Simulation summary

Calculations on hexagonal Ta2Ga2N in P6_3/mmc with r²SCAN yield a mean atomic volume of 14.7 Å³ per atom.
Calculations on rhombohedral Mg2TiB4 in R-3m with r²SCAN yield a mean atomic volume of 10.8 Å³ per atom.
With r²SCAN, we obtain for cubic LuMgNi4 in F-43m a mean atomic volume of 13.5 Å³ per atom.
Calculations on Hf2Ni3 in Cmcm with r²SCAN yield a mean atomic volume of 14.6 Å³ per atom.
With r²SCAN+rVV10, we obtain for NaGaSb2 in P42/mnm a mean atomic volume of 30.7 Å³ per atom.
Calculations on rhombohedral Ni2Sn4Te in R-3m with r²SCAN yield a mean atomic volume of 22.9 Å³ per atom.
Calculations on InCr6Te8 in P-3m1 with r²SCAN yield a mean atomic volume of 25.6 Å³ per atom.
With r²SCAN, we obtain for trigonal K2MgPd3S2 in P-3m1 a mean atomic volume of 26.0 Å³ per atom.
With r²SCAN, we obtain for rhombohedral Sc5Hg2B8 in R-3m a mean atomic volume of 12.4 Å³ per atom.
Calculations on Li3MgCd2Te3Br3 in Pmn21 with r²SCAN yield a mean atomic volume of 30.6 Å³ per atom.
With r²SCAN+rVV10, we obtain for triclinic Bi2In3OF13 in P-1 a mean atomic volume of 12.8 Å³ per atom.
Calculations on orthorhombic niobium oxyphosphate (NbO(PO4)) in Pca2_1 with r²SCAN yield a mean atomic volume of 14.3 Å³ per atom. Experimentally, NbO(PO4) (P4/n) has a volume of 11.97 Å³/atom (diffraction).
With r²SCAN+U, we obtain for monoclinic Sr9Ti6O20(O2) in P2/m a mean atomic volume of 13.7 Å³ per atom.
Calculations on GeSi11C12 in P31m with r²SCAN+rVV10 yield a mean atomic volume of 10.4 Å³ per atom.
Calculations on orthorhombic Ir4SnSb3 in Pmm2 with r²SCAN yield a mean atomic volume of 19.5 Å³ per atom.
With HSE, we obtain for CaLaGa3OS6 in P21 a mean atomic volume of 22.0 Å³ per atom.
Calculations on KPt2Sn in Pmmn with r²SCAN yield a mean atomic volume of 26.5 Å³ per atom.
With r²SCAN, we obtain for tetragonal BaLaTi2N4 in P4/nmm a mean atomic volume of 15.2 Å³ per atom.
With r²SCAN, we obtain for LaTmO2Te in I4mm a mean atomic volume of 20.3 Å³ per atom.
Calculations on triclinic magnesium pyroborate with HSE yield a mean atomic volume of 9.5 Å³ per atom. As measured, it has a volume of 9.52 Å³/atom (296 K, diffraction).
Calculations on rhombohedral CdInSbTe in R3m with HSE06+D3 yield a mean atomic volume of 33.5 Å³ per atom.
With r²SCAN+U, we obtain for tetragonal TiGeVO6 in P4_2nm a mean atomic volume of 9.9 Å³ per atom.
Calculations on NaBa2La2Zn12 in I4/mmm with r²SCAN yield a mean atomic volume of 24.0 Å³ per atom.
With r²SCAN, we obtain for trigonal MgMn2GaSiTe6 in P31c a mean atomic volume of 27.9 Å³ per atom.